How well do first-principles methods describe Pr2(C2O4)(HPO3)2·4H2O (P-1)?

### Volume
| source | value | notes |
|---|---|---|
| DFT-r2SCAN | 11.35 Å³/atom | calculated |
| expt. | 11.40 Å³/atom | 296 K, diffraction |